DFT results

* Bi8Se9 (R-3m): HSE06 with spin-orbit coupling Eg(HSE06) − Eg(HSE06+SOC) 0.00 eV
* orthorhombic TiSc2O5 (#36), Bi_Ti: r2SCAN, against HSE06's band edges donor ionization energy 2.46 eV, acceptor energy level EA measured from the top of the valence band 2.52 eV, ionization energy of the deepest defect level, measured from the nearer band edge 2.46 eV
* NaZn2GaTe4 (I-42m): HSE06 calculated minimum direct band gap 1.98 eV
* CaFeF5 (P21/c): r2SCAN+U mass per unit volume 3.19 g/cm^3, energy relative to competing phases 15 meV/atom [expt.: density 3.22 g/cm³]
* hexagonal AlZn2Pt (#194): r2SCAN net magnetization 0.0 Bohr magnetons per atom
* Zn3BeO4 (I-42m): r2SCAN+rVV10 CBM effective mass 0.29 m_0
* tetragonal In7Pd2Ho (#139): r2SCAN volume per atom 23 Å^3/atom
* KAg2PS4 (I-42m): r2SCAN heat of formation -0.6 eV atom⁻¹
* tetragonal Ag2BaGeS4 (#121): HSE06 net magnetization 0.0 Bohr magnetons per atom
* triclinic Fe4DyBaO7 (#1): r2SCAN+U (remark: 4f moments left out; the magnetic order is undecided) largest atomic magnetic moment 3.72 μB, μ0M 0.06 T, ferromagnetic stabilization energy relative to the lowest competing magnetic order -57 meV per magnetic atom
* rhombohedral Mo3Nb4Ti (#166): r2SCAN calculated E_gap 0.0 eV
* orthorhombic Hf2N (#58): r2SCAN bulk elastic modulus 200 GPa
* monoclinic PdN2O6 (#14): r2SCAN+rVV10 heat of formation -0.4 eV atom⁻¹ [expt.: PdN2O6 (phase not stated): formation enthalpy -272 kJ/mol (298 K, anhydrous)]
* rhombohedral AlInZn3O6 (#160): r2SCAN mass per unit volume 5.72 g/cm^3, energy relative to competing phases 34 meV/atom, cohesive energy Ec 4.53 eV atom⁻¹
* tetragonal AgPdSc2 (110) (#123): r2SCAN WF 3.6 eV
* monoclinic LaYO4 (#8): derived from HSE06, and from the study of self-trapping (r2SCAN, with the carrier's self-interaction removed), with any spin-orbit correction calculated band gap (including any spin-orbit correction) minus the self-trapped hole level depth 3.43 eV
* monoclinic Ga3Fe3Mn2 (#8): r2SCAN shear modulus 48 GPa, Young's modulus (Y) 127 GPa
* trigonal Mg2BaSb2 (#164): a search for surface states (r2SCAN+rVV10) calculated intrusion of empty surface bands into the bulk gap 0.00 eV, calculated intrusion of filled surface bands into the bulk gap 0.00 eV, calculated combined extension of occupied and unoccupied surface states into the gap 0.00 eV
* antifluorite Mg2Ge (Fm-3m): the study of doping limits (r2SCAN, against HSE06's band edges) n-type Fermi-level limit below EC -0.57 eV, p-type Fermi-level pinning energy above the valence-band maximum -0.57 eV
* orthorhombic Sc5Ge2Te2 (#64): PBEsol heat of formation -1.1 eV atom⁻¹
* hexagonal Hf5Si3N (11-22) (#193): PBEsol γ_surf 2.2 J/m²
* AlTaO4 (C2/m), Be on Al's site: the study of a defect (r2SCAN, against HSE06's band edges, with one trapped carrier's self-interaction removed) defect formation energy for a midgap Fermi level, minimized over the allowed atomic chemical potentials 1.11 eV
* monoclinic NbZrTe4 (100) (#12): r2SCAN H2O adsorption energy ΔE_ads in the molecular state from r2SCAN -0.09 eV
* lanarkite-type MoPb2O5: r2SCAN heat of formation -1.8 eV atom⁻¹ [expt.: formation enthalpy -1274 kJ/mol (298.15 K, solution calorimetry)]